First-principles data

Within PBE+U, MnSeO4F in Pnma is found to have a lattice constant a of 7.630 Å, a lattice constant b of 6.370 Å and a lattice constant c of 8.027 Å.

Al2NiRu in P4/mmm (+2.4% uniaxial deformation along [001]) was studied in LDA, where its mean transverse strain equals -0.702 %.

Within AM05, InScN2 in Pm is found to have a theoretical smallest direct gap of 1.555 eV.

CdLi2SiS4 in I-4 (-1% uniaxial deformation along [001]) was studied in GGA-PBE (remark: without LO-TO splitting), where its highest zone-center phonon frequency equals 490 cm⁻¹.

CuSnO2 in P4mm was studied in r2SCAN+D3(BJ), where its density of states within about 0.2 eV of the Fermi level equals 0.374 states/eV per atom and its mean Fermi velocity equals 3.784 10⁵ m/s.

Zn2Hg2S3Se in P3m1 was studied in Stillinger-Weber (force field), where its volume equals 23.0 Å³ per atom.

Within GGA-PBEsol, ZnHgSe2 in P3m1 (+2.4% uniaxial deformation along [1-100]) is found to have a volume of 25.7 Å³ per atom.

YGe2SbTe5 in P3m1 (under 1 GPa) was studied in HSE06@PBE, where its theoretical smallest direct gap equals 0.714 eV.

Within GGA-PBEsol, Al2GaIn3N6 in P3m1 (ordered P3m1 structure with 25% unlike-atom pairs) is found to have a volume of 13.1 Å³ per atom.

Within PBE+D3(BJ), CuCl2 in Fm-3m is found to have a volume of 18.7 Å³ per atom. As measured, CuCl2 (C2/m) has a volume of 21.92 Å³/atom (diffraction).

hexagonal close-packed Ru (-2.4% (10-10) biaxial strain) was studied in rSCAN, where its theoretical band gap equals 0.00 eV. Experimentally, unstrained Ru (P63/mmc) has a band gap of 0 eV (a metal, no gap).

Within GGA-PBE, LiNaAs2F12 in R-3m (under 6 GPa) is found to have a change in volume of -13.21 %.